Simulation summary

crystal; symmetry; system; theory; remark; atomic volume [A^3/atom]; lab value
Hg3Zn3S5Se; P3m1; biaxial ε_∥ = -2%, (0001) plane; MACE-MPA-0+D3(BJ) (machine-learned potential); -; 22; -
MgZnTe2; R3m; -; PET-OMAD-S (machine-learned potential); -; 31; -
ordered Mg0.5Zn0.5O; P3m1; biaxial ε_∥ = +1%, (0001) plane; WC; -; 12; -
BaHfAu8Sb4; C2/m; -; PET-OMAD-S (machine-learned potential); -; 22; -
K2Be2AsSb; P-6m2; -; DFT (LDA); -; 23; -
rock-salt vanadium mononitride; -; -; DFT-PBE; -; 9; volume = 8.79 Å³/atom (diffraction)
cubic BaSnO3; Pm-3m; -; DFT-PBE; -; 15; volume = 13.87 Å³/atom (diffraction)
Mo2Al2CN3; P3m1; -; MACE-MPA-0 (machine-learned potential); -; 10; -
rock-salt RbCl; Fm-3m; -; DFT-PBE; -; 38; volume = 35.63 Å³/atom (diffraction)
L10 AuAg; P4/mmm; -; DFT-PBE; -; 18; -
Mn4GaAlC2; P-6m2; -; DFT-PBEsol; -; 11; -
hcp Ru; P63/mmc; -1.5% biaxial strain in the (10-10) plane; GFN1-xTB (tight binding); -; 14; unstrained Ru (P63/mmc): volume = 13.55 Å³/atom (diffraction)
IrCo2Pt; I-4m2; +0.5% biaxial strain in the (100) plane; SevenNet-0 (machine-learned potential); -; 13; -
Pb2AlTaO6; P4/mmm; biaxial ε_∥ = +0.5%, (001) plane; DFT-PBE; -; 13; -
ordered Cd0.2Zn0.8Se; I-4m2; -; PET-OMAD-S (machine-learned potential); -; 23; -
tetragonal perovskite BTO; -; +0.5% strain applied along the [001] axis; rigid-ion Morse (force field); doubtful; 13; unstrained BaTiO3 (P4mm): volume = 12.86 Å³/atom (diffraction)
ordered W0.2Mo0.8; I4/m; biaxial ε_∥ = +1%, (100) plane; EAM (force field); -; 16; -
Ta2NbCN2; Pm; +1.5% strain applied along the [010] axis; DFT-PBE; -; 12; -
L21 LuCu2In; -; pressurized to 5 GPa; PET-MAD-S 1.6 (machine-learned potential); -; 16; LuCu2In (Fm-3m) at ambient pressure: volume = 17.24 Å³/atom (diffraction)
LaNdBi2; R-3m; biaxial ε_∥ = +1.5%, (0001) plane; PET-OMat-S (machine-learned potential); -; 36; -
aluminum antimonide (AlSb); F-43m; biaxial ε_∥ = +1.5%, (111) plane; RPBE; -; 32; unstrained AlSb (F-43m): volume = 28.86 Å³/atom (diffraction)
In2AlP2Sb; Imm2; -; DFT-PBEsol; -; 26; -
In2GaAl3N6; Cm; -; MACE-MPA-0 (machine-learned potential); -; 12; -
Cd2SnZnO4; Amm2; pressurized to 6 GPa; PBE+D3(BJ); -; 13; -